At the PBE+D3(BJ) level, LiH<sub>2</sub>N in P4<sub>2</sub>/ncm shows a lowest optical phonon at the zone centre (negative if imaginary) of 137.1 cm⁻¹, a mean electronic relative permittivity of 3.028 and a long-wavelength refractive index (mean over directions) of 1.740.
At the DFT-LDA level, rutile NiF<sub>2</sub> in P4<sub>2</sub>/mnm (remark: doubtful) shows a lowest optical phonon at the zone centre (negative if imaginary) of 122.2 cm⁻¹.
At the PET-MAD-S 1.6 (machine-learned potential) level, GaIn<sub>6</sub>As<sub>5</sub>Sb<sub>2</sub> in R3m shows a lowest optical phonon at the zone centre (negative if imaginary) of 22.87 cm⁻¹.
At the MACE-MPA-0 (machine-learned potential) level, TiZr2S6 in Immm (remark: doubtful: it relaxed to a cell whose proportions differ from the given one's by over 8%) shows a lowest optical phonon at the zone centre (negative if imaginary) of 65.30 cm⁻¹.
According to SevenNet-l3i5 (machine-learned potential), Sn<sub>2</sub>CdZnO<sub>4</sub> in P4/mmm has a lowest optical phonon at the zone centre (negative if imaginary) of -311.0 cm⁻¹.
At the PET-MAD-S 1.6 (machine-learned potential) level, TaNb<sub>3</sub>WC<sub>5</sub> in R3m shows a lowest optical phonon at the zone centre (negative if imaginary) of 63.91 cm⁻¹.
According to PBE+D3(BJ), TaWS<sub>4</sub> in P-6m2 has a lowest optical phonon at the zone centre (negative if imaginary) of 25.50 cm⁻¹.
At the GGA-PBE level, CdBeSeTe in P3m1 shows a lowest optical phonon at the zone centre (negative if imaginary) of 48.36 cm⁻¹.
At the GGA-PBEsol level, zinc-blende GaBi in F-43m (+1.6% strain applied along the [001] axis) shows a lowest optical phonon at the zone centre (negative if imaginary) of 177.8 cm⁻¹.
At the r²SCAN level, HfSe<sub>2</sub> in P2<sub>1</sub>/c (-2% (100) biaxial strain) shows a lowest optical phonon at the zone centre (negative if imaginary) of 55.82 cm⁻¹.
According to GGA-PBE, CuAu-ordered GaAlAs<sub>2</sub> in P-4m2 (-1% (001) biaxial strain) has a lowest optical phonon at the zone centre (negative if imaginary) of 86.12 cm⁻¹.
According to revPBE+D3, hexagonal Rb<sub>3</sub>Sb (-1.5% strain applied along the [1-100] axis) has a lowest optical phonon at the zone centre (negative if imaginary) of 31.53 cm⁻¹.
At the GGA-PBEsol level, Cu<sub>3</sub>Co in Pmm2 shows a lowest optical phonon at the zone centre (negative if imaginary) of 107.2 cm⁻¹.
At the GGA-PBE level, w-BAs (-2% (0001) biaxial strain) shows a lowest optical phonon at the zone centre (negative if imaginary) of 133.7 cm⁻¹, a mean electronic relative permittivity of 9.602, a long-wavelength refractive index (mean over directions) of 3.099 and a birefringence (extraordinary less ordinary index) of 0.162. Measurements on unstrained BAs (F-43m) find a refractive index of 3.04 (at 908 nm, Fabry-Perot interference).
According to GGA-PBEsol, HfZr<sub>3</sub>O<sub>8</sub> in P-42m (-3% (110) biaxial strain, out-of-plane dimension fixed) (remark: doubtful) has a lowest optical phonon at the zone centre (negative if imaginary) of 58.58 cm⁻¹.
At the CHGNet 0.3.0 (machine-learned potential) level, Zn2SeTe in R3m (+2% uniaxial strain along [0001]) shows a lowest optical phonon at the zone centre (negative if imaginary) of 35.29 cm⁻¹.